Simulation summary

Crystal	Space group	Functional	V/N [Å3/atom]	lab value
Cs5Nb2S4Br9	Immm	r2SCAN+rVV10	33.6	-
TaI4	Cmc21	r2SCAN+rVV10	36.1	-
cubic MnNi3N	Pm-3m	DFT (PBE)	10.9	-
cubic Au3Zn	Pm-3m	DFT (r2SCAN)	16.7	Au3Zn (Cmce): volume = 16.26 Å³/atom (diffraction)
orthorhombic BaMgSiS4	Ama2	r2SCAN+rVV10	25.5	-
orthorhombic NbSn2	Fddd	DFT (r2SCAN)	22.5	volume = 22.19 Å³/atom (diffraction)
tetragonal SrHBr	P4/nmm	DFT (r2SCAN)	21.8	volume = 21.99 Å³/atom (diffraction)
hexagonal CaHgZn	P6_3/mmc	DFT (r2SCAN)	23.1	-